First-principles data

compound & symmetry & method & volume [Å³/atom] & measured \\
\hline
Ba2 Mg1 O6 Te1 & Fm-3m & r2SCAN+rVV10 & 13.3 & - \\
Mo1 Ni1 Si1 & Pnma & DFT (r2SCAN) & 12.6 & - \\
Cd3 Cl8 Tl2 & R-3m & r2SCAN+rVV10 & 29.2 & - \\
CuAu-ordered CuAlS2 & - & HSE06+D3 & 17.9 & CuAlS2 (I-42d): volume = 18.57 Å³/atom (diffraction) \\
C6 Hf9 Pb4 & P-3m1 & r2SCAN+rVV10 & 16.9 & - \\
Au1 Ba1 La4 Pt4 & Cmcm & r2SCAN+rVV10 & 26.3 & - \\
Hf9 N12 Sc2 & R-3m & DFT (r2SCAN) & 11.8 & - \\
V3SiN & Cmcm & DFT (r2SCAN) & 11.2 & - \\
Ac2 Cu1 H3 Si1 & R3m & DFT (r2SCAN) & 18.1 & - \\
B3 Ba4 K1 N6 & R-3m & DFT (r2SCAN) & 19.2 & - \\
RhBO3 & R-3c & r2SCAN+rVV10 & 8.9 & - \\
V2CrB6 & P6/mmm & DFT (r2SCAN) & 7.8 & - \\
Li1 O8 Sb3 & Cmmm & r2SCAN+rVV10 & 11.1 & Li1 O8 Sb3 (P21/c): volume = 11.20 Å³/atom (diffraction) \\
rock-salt ZrN & Fm-3m & DFT (PBE) & 12.1 & volume = 11.99 Å³/atom (diffraction) \\
Zn3(BO3)(PO4) & Cm & DFT (r2SCAN) & 11.0 & volume = 10.90 Å³/atom (diffraction) \\
LaAuO2 & R-3m & r2SCAN+rVV10 & 19.2 & - \\